{"compound": "Cl6 Cs2 Hg1 Pb1", "space_group": "Fm3̄m, no. 225", "system": "-2.4% uniaxial deformation along [111]", "method": "LDA", "calculated lowest direct band-gap energy E_dir [eV]": 1.963}
{"compound": "NbRh", "space_group": "P4/mmm", "method": "GGA-PBEsol", "B0 [GPa]": 243}
{"compound": "Sb2 Y1", "space_group": "P4/nmm, no. 129", "system": "at the lattice parameters of USb₂", "method": "PBEsol+SOC", "DOS near EF (about ±0.4 eV) [states/eV per atom]": 0.642}
{"compound": "Mg2 Ni9 Sc1", "space_group": "R3̄m, no. 166", "system": "+2% equibiaxial strain in (0001)", "method": "GAM", "DOS near EF (about ±0.4 eV) [states/eV per atom]": 1.067, "spin polarization P close to the Fermi level [%]": -44.97, "max. atomic spin moment ms [μB]": 0.403}
{"compound": "AuGaCl4", "space_group": "P-1", "method": "HSEsol", "calculated lowest direct band-gap energy E_dir [eV]": 3.953}
{"compound": "CaY3In8", "space_group": "R3m", "method": "WC", "DOS near EF (about ±0.4 eV) [states/eV per atom]": 0.567}
{"compound": "Mo1 Pt7", "space_group": "I4/mmm, no. 139", "method": "r²SCAN", "DOS near EF (about ±0.2 eV) [states/eV per atom]": 1.152}
{"compound": "KCl2", "space_group": "C2/m", "method": "r²SCAN+D3(BJ)", "smallest separation between any potassium atom and another atom [angstrom]": 3.084}
{"compound": "C₇H₃ClN₂O₂", "space_group": "P1̄, no. 2", "system": "-0.8% uniaxial deformation along [010]", "method": "r²SCAN+D3(BJ)", "volume per atom [Å³ per atom]": 12.1, "measured": "unstrained C7H3ClN2O2 (P-1): volume = 12.91 Å³/atom (294 K, diffraction)"}
{"compound": "As2Se3", "system": "sheet, +1.2% biaxial strain in its plane", "method": "GGA-PBEsol", "lowest zone-centre optic mode frequency (negative when imaginary) [cm^-1]": 49.05}
{"compound": "Mg4TiSnO8", "space_group": "P-1", "system": "-1.5% biaxial strain in the (001) plane", "method": "r²SCAN", "electron band mass [m0]": 1.24}
{"compound": "Co2 Cu1 Ir2 Ru2", "space_group": "Pm, no. 6", "system": "at the lattice parameters of Co₂Ni₂CuRu₂", "method": "r²SCAN", "net magnetic moment μ [Bohr magnetons per atom]": 0.58}